Calculated properties

Within PBEsol, zinc blende manganese monotelluride (-1.5% isotropic strain within the (111) plane) is found to have a volume of 29.9 Å³/atom. When unstrained MnTe (P63/mmc) is measured, the volume is 24.89 Å³/atom (diffraction). Within r2SCAN+D4, lithium gallium diselenide [P-4m2, No. 115] is found to have a volume of 22.7 Å³/atom. Measurements on LiGaSe2 (Pna21) find a volume of 22.98 Å³/atom (diffraction).